With EAM (force field), we obtain for alpha-Zr a GH of 30.83 GPa, a Young's modulus (Voigt–Reuss–Hill average) of 83.64 GPa, an elastic tensor component C11 of 131.2 GPa, an elastic tensor component C12 of 83.39 GPa, an elastic tensor component C13 of 67.00 GPa and an elastic tensor component C33 of 180.2 GPa. In experiments on it, the shear modulus is 35.8 GPa (polycrystal), the Young's modulus is 95 GPa (293 K), the C11 is 144 GPa (hexagonal, single crystal, 298 K), the C12 is 72.8 GPa (single crystal, ultrasonic), the C13 is 65.3 GPa (single crystal, 298 K) and the C33 is 164.8 GPa (hcp, single crystal, 298 K).